mBJ predicts that GeHfO₄ (Cmmm) has a CBM effective mass of 0.41 m₀.
PBE gives Y₂ScGaN₄ (R3̄m) a CBM effective mass of 0.32 m₀.
r2SCAN predicts that Sc2GaN3 (P-3m1) has a CBM effective mass of 0.42 m₀.
PBEsol predicts that Mg₂Zn₃O₅ (Imm2) (-1% isotropic strain within the (010) plane) has a CBM effective mass of 0.24 m₀.
PBE gives CaHgAsI (Pmm2) a CBM effective mass of 0.27 m₀.
optB88-vdW predicts that LiSrHfBiO6 (F-43m) has a CBM effective mass of 0.36 m₀.
PBE gives TaVO₅ (Pm) (external pressure of 10 GPa) (remark: doubtful) a CBM effective mass of 1.17 m₀.
PBEsol predicts that InGaP₂ (P4̄m2) (cell parameters taken from InAlP₂) has a CBM effective mass of 0.08 m₀. Experiment gives InGaP2 (alloy, F-43m) an electron mass of 0.092 m_e (film, optically detected cyclotron resonance).
PBEsol predicts that ZnSiO3 (Cm) (+1% uniaxial strain along [001]) has a CBM effective mass of 0.31 m₀.
PBE gives Al₂AsSb (R3m) a CBM effective mass of 0.09 m₀.
rev-vdW-DF2 predicts that Ge₂Si (I4̄m2) ((110) plane strained biaxially by +2%, remaining dimensions unchanged) (remark: doubtful: the gap is so narrow that the bands may be inverted) has a CBM effective mass of 0.02 m₀.
LDA gives a sheet of W₂S₃Se (uniaxially strained by +3% along a shortest lattice vector) a CBM effective mass of 0.30 m₀.
LDA gives Al₄P₂AsSb (Cm) (remark: doubtful) a CBM effective mass of 0.31 m₀.
optB88-vdW gives MoSeTe (P6̄m2) a CBM effective mass of 0.73 m₀.
LDA (VWN) gives Cd₃SnS₂Se₂ (P3m1) a CBM effective mass of 0.19 m₀.
MS2 predicts that InGa₄AlN₆ (P3m1) (uniaxially strained by -1% along [0001]) has a CBM effective mass of 0.16 m₀.
PBE+D3(BJ) gives dibismuth triselenide (Bi₂Se₃) (Pnma) (-1% isotropic strain within the (100) plane) (remark: doubtful) a CBM effective mass of 0.17 m₀. Experimentally, unstrained Bi2Se3 (trigonal, R-3m) has an electron mass of 0.15 m_e (density-of-states).
PBE predicts that ScInN₂ (P4/mmm) (uniaxially strained by +1.5% along [001]) has a CBM effective mass of 0.09 m₀.
r2SCAN predicts that NaBiTi2O6 (P4mm) (+1% biaxial strain in the (001) plane) (remark: doubtful) has a CBM effective mass of 0.86 m₀.
r2SCAN predicts that CsLaZr₂O₆ (Amm2) (uniaxially strained by -3% along [010]) has a CBM effective mass of 0.67 m₀.
PBEsol predicts that Sn₃Ge₃N₈ (Pm) (-2% isotropic strain within the (001) plane) has a CBM effective mass of 0.17 m₀.
PBEsol predicts that cubic perovskite strontium tin oxide has a CBM effective mass of 0.20 m₀.
PBE+D3(BJ) gives WMo₃S₈ (P6₃/mmc) (remark: doubtful) a CBM effective mass of 0.61 m₀.
GFN1-xTB (tight binding) gives GeSiC₂ (P4̄m2) ((001) plane strained biaxially by -2.25%, remaining dimensions unchanged) a CBM effective mass of 0.38 m₀.
PBE+D3(BJ) gives Cs₂Mg₂SbBi (P4mm) a CBM effective mass of 0.23 m₀.
PW91 predicts that Al2TaNbO8 (Cm) has a CBM effective mass of 1.42 m₀.
r2SCAN gives ZrGeSi₂O₈ (P3m1) (cell parameters taken from TiGeSi₂O₈) a CBM effective mass of 0.69 m₀.
AM05 gives Ag₂PbAsI (P3m1) a CBM effective mass of 0.12 m₀.
PBE+D3(BJ) gives TiPtS₄ (P2/m) (remark: doubtful: the gap is so narrow that the bands may be inverted) a CBM effective mass of 0.41 m₀.
PBE predicts that Ga₃AlO₆ (Cm) (uniaxially strained by -1.5% along [001]) has a CBM effective mass of 0.27 m₀.
PBEsol predicts that Cs₂Tl₂Br₃Cl₃ (Fmm2) (uniaxial ε_[010] = +1.6%, ε⊥ = 0) has a CBM effective mass of 0.24 m₀.
PBEsol gives MgZnSeTe (Pmm2) a CBM effective mass of 0.14 m₀.